## orthorhombic VBiPb2O6 [Pmm2]
MACE-MPA-0 (machine-learned potential) results
V/N: 17.3 Å3/atom
experiment: VBiPb2O6 (Pc): volume 16.36 Å³/atom (diffraction)

## rhombohedral GaScN2 [R-3m], (0001) biaxial strain, ε = -1%
DFT (PBEsol) results
unit cell dimension a: 3.074 Å
cell parameter along the c axis: 14.82 Å
crystal density: 5.859 g/cm³
average nearest-neighbor distance: 2.149 Å
d_min(Sc–first shell): 2.190 Å
longest Sc–neighbour distance in the first coordination sphere: 2.190 Å

## orthorhombic NbRuO4 [Cmmm]
PET-OMat-S (machine-learned potential) results
V/N: 11.5 Å3/atom

## orthorhombic MoWTiTa [Pmmn], -1.5% strain applied along the [100] axis
DFT (r2SCAN) results
unit cell dimension a: 3.166 Å
unit-cell edge length b: 4.592 Å
cell parameter along the c axis: 8.979 Å
crystal density: 12.94 g/cm³
average nearest-neighbor distance: 2.710 Å
d_min(Ta–first shell): 2.737 Å

## CrMoO6 [Imma], at 4.5 GPa
DFT (r2SCAN) results
unit cell dimension a: 7.155 Å
unit-cell edge length b: 7.127 Å
cell parameter along the c axis: 8.164 Å
crystal density: 3.892 g/cm³
average nearest-neighbor distance: 1.723 Å
average of the 6 shortest interatomic distances from the Cr site: 1.849 Å

## dyscrasite (Ag3Sb) [Pmm2], +1.6% strain along the [100] axis, no transverse cell relaxation
DFT (PBEsol) results
density of electronic states g(E) within roughly 0.2 eV on either side of the Fermi level: 0.280 states/eV per atom
average v_F: 9.173 10⁵ m/s
ΔE vs. the undeformed cell: 1.836 meV atom⁻¹
uniaxial stress (tension positive): 1.840 GPa

## tetragonal NbK3O8 [I-42m], (100) biaxial strain, ε = +2.4%
revTPSS results
theoretical E_g (direct): 3.140 eV

## monoclinic SnIn3Ag3Sb [Pm], (010) biaxial strain, ε = +2.4%
DFT (PBE) results
V/N: 25.2 Å3/atom

## cubic Cu3IrN [Pm-3m]
DFT (r2SCAN) results
density of electronic states g(E) within roughly 0.2 eV on either side of the Fermi level: 0.701 states/eV per atom

## tetragonal CuGaRbN2 [P-4m2], +3% strain applied along the [001] axis
DFT (PBE) results
theoretical energy gap: 0.00 eV

## Cd2PI [R3m], +1.5% biaxial strain in the (0001) plane, other dimensions held
PBE+D3(BJ) results
frequency of the lowest Γ-point optical mode (negative values denote imaginary frequencies): 30.78 cm^-1

## hexagonal Ge3Si3N8 [P-6], (0001) biaxial strain, ε = +1.2%
DFT (PBE) results
unit cell dimension a: 7.980 Å
cell parameter along the c axis: 3.001 Å
crystal density: 4.155 g/cm³
average nearest-neighbor distance: 1.785 Å
d_min(N–first shell): 1.756 Å
longest N–neighbour distance in the first coordination sphere: 1.886 Å

## monoclinic Ir2Pt2GeSi3 [Pm], in the unit cell of Pt2Ni2GeSi3
LAK results
density of electronic states g(E) within roughly 0.2 eV on either side of the Fermi level: 0.115 states/eV per atom

## LiAlSn2O6 [R3]
DFT (PBEsol) results
remark: without LO-TO splitting
top zone-centre optical mode: 679 cm^-1

## zinc-blende BeSe [F-43m], -2.4% uniaxial strain along [111]
DFT (PBEsol) results
theoretical E_g (direct): 4.154 eV
experiment: unstrained BeSe (zincblende, F-43m): smallest direct gap 5.5 eV (direct gap at zone centre)

## zirconium molybdate, 2D sheet
HSE06@PBE results
VBM depth below vacuum: 9.98 eV

## orthorhombic InBa2SbTe5 [Cmc21]
WC results
electron effective mass: 0.15 m₀

## hexagonal CuK5Se3 [P-62m]
DFT-LDA results
remark: doubtful: it includes the strain energy of another functional's geometry
formation enthalpy: -0.85 eV/atom

## trigonal Sc2YN3 [P-3m1], (0001) biaxial strain, ε = -2.4%
MACE-MPA-0+D3(BJ) (machine-learned potential) results
remark: without LO-TO splitting
top zone-centre optical mode: 671 cm^-1

## trigonal V2GeSn [P3m1]
DFT (PBE) results
remark: doubtful
density of electronic states g(E) within roughly 0.2 eV on either side of the Fermi level: 0.765 states/eV per atom

## YOs3Pb2 [P6/mmm], at 3 GPa
DFT (PBEsol) results
V/N: 19.7 Å3/atom

## cubic germanium monosulfide [F-43m]
rev-vdW-DF2 results
formation enthalpy: -0.03 eV/atom
experiment: GeS (orthorhombic, Pnma): formation enthalpy -69 kJ/mol

## tetragonal GeBi2S2Te2 [I-4m2]
PET-OMAD-S (machine-learned potential) results
V/N: 27.1 Å3/atom

## cubic Li2O3 [Pn-3m]
r2SCAN+D3(BJ) results
remark: doubtful
density of electronic states g(E) within roughly 0.2 eV on either side of the Fermi level: 0.374 states/eV per atom

## trigonal Al2AsSb [P3m1]
DFT (r2SCAN) results
frequency of the lowest Γ-point optical mode (negative values denote imaginary frequencies): 61.63 cm^-1

## monoclinic VTaS5 [Pm], pressure: 5 GPa
DFT-LDA results
longest S–neighbour distance in the first coordination sphere: 2.367 Å
volume change: -10.21 %

## cubic Al2RhFe [Fm-3m]
DFT (PBEsol) results
crystal density: 7.094 g/cm³
average nearest-neighbor distance: 2.529 Å
unit cell dimension a: 5.840 Å
average of the 8 shortest interatomic distances from the Fe site: 2.529 Å

## monoclinic In2Cu3ScO6 [C2/m]
DFT (PBEsol) results
V/N: 13.4 Å3/atom

## tetragonal YNaAsBr [P4/mmm], -3% biaxial (001) strain at constant perpendicular cell length
CHGNet 0.3.0 (machine-learned potential) results
remark: without LO-TO splitting
top zone-centre optical mode: 158 cm^-1

## Ga2SeS, 2D sheet
DFT (r2SCAN) results
in-plane ⟨Y_2D⟩: 82.48 N/m

## CsCl-type HgMn
DFT (PBEsol) results
V/N: 16.9 Å3/atom
experiment: volume 18.38 Å³/atom (diffraction)

## LiHN2O6 [R32]
SevenNet-0 (machine-learned potential) results
remark: doubtful: it includes the strain energy of another functional's geometry
formation enthalpy: 0.89 eV/atom